Formula; Symmetry; System; Functional; Remark; Result; experimental value
titanium iron silicide (TiFe₂Si); Fm3̄m, no. 225; -; r2SCAN; -; volume 11 Å³/atom; -
zabuyelite (lithium carbonate); C2/c, no. 15; -; r2SCAN; -; "cell length a 8.311 angstrom; lattice parameter b 4.971 angstrom; unit-cell parameter c 6.129 angstrom; crystallographic density D_x 2.123 g cm⁻³; nearest-neighbor distance averaged over all atoms 1.485 angstrom; interaxial angle β in the conventional cell 114.1 °"; a = 8.361, b = 4.977, c = 6.196 Å (298 K, neutron powder diffraction, on the paper's own axes), density 2.11 g/cm³ (273 K)
CuC₄N₂H₄Cl₂; C2/m, no. 12; -; HSE06+D3(BJ); -; volume 11 Å³/atom; volume 11.75 Å³/atom (295 K, diffraction)
Sb₄AlNAs₄; I4̄, no. 82; under uniaxial strain of +1% in the [110] direction; r2SCAN; without LO-TO splitting; top zone-centre optical mode 391 cm^-1; -
LiAlI₄ (lithium tetraiodoaluminate); I4̄, no. 82; -; HSE06; -; formation enthalpy -1.1 eV per atom; -
gold copper tin antimonide (Au₂Cu₂SnSb); I4mm, no. 107; -; r2SCAN; -; formation enthalpy 0.0 eV per atom; -
Al₆N₅P; P31m, no. 157; biaxially strained by -1.2% in the (0001) plane; DD-PBE0; -; calculated smallest direct gap 4.670 eV; -
francium rubidium silver telluride (FrRbAg₂Te₂); P3̄m1, no. 164; shear strain of +2.25% between the [112̄0] and [11̄00] directions; HISS; -; calculated bandgap 1.5 eV; -
RbCa2Cl5; Immm; +1.2% shear strain between [010] and [100]; LAK; -; calculated smallest direct gap 5.429 eV; -
GaCuTeSe; Cc, no. 9; -; r²SCANh; doubtful: it includes the strain energy of another functional's geometry; ΔH_mix relative to CuGaSe₂ (I4̄2d) and CuGaTe₂ (I4̄2d) 14.53 meV/atom; -
Ni2CuZn4; I4/mmm; -; PBEsol; -; electron-phonon resistivity at 300 K 10 uOhm cm; -
W-Ta-Mo compound WTa₂Mo₆; P3̄1m, no. 162; -; r2SCAN; -; "crystallographic density D_x 12.83 g cm⁻³; nearest-neighbor distance averaged over all atoms 2.731 angstrom; cell length a 7.772 angstrom; unit-cell parameter c 2.775 angstrom; avg. NN distance at the W site (14 neighbors) 2.921 angstrom"; -
Zn₃STe₂; P3̄m1, no. 164; -; PET-OMAD-S (machine-learned potential); -; "single-crystal elastic constant C44 35.72 GPa; Poisson's ratio (Hill) 0.319; longitudinal wave speed c_L in a polycrystal 4.077 km/s; S-wave velocity of the polycrystalline material 2.101 km/s; Debye temperature (elastic) 256.9 K"; -
Li2SnSTe2; P3m1; -; HSE06; -; N(E) within ~0.2 eV of E_F 0.319 states/eV per atom; -
CaBaSeS; P1, no. 1; -; r2SCAN; -; "hole effective mass (harmonic mean over directions) 0.552 m_0; ω_max(Γ) of the simulation cell 222.4 cm^-1; ΔH_mix relative to BaCaS₂ (R3̄m) and BaCaSe₂ (R3̄m) 7.135 meV/atom"; -
ZnBaAsH; P4/nmm, no. 129; -; HSE06; -; B_0 44 GPa; -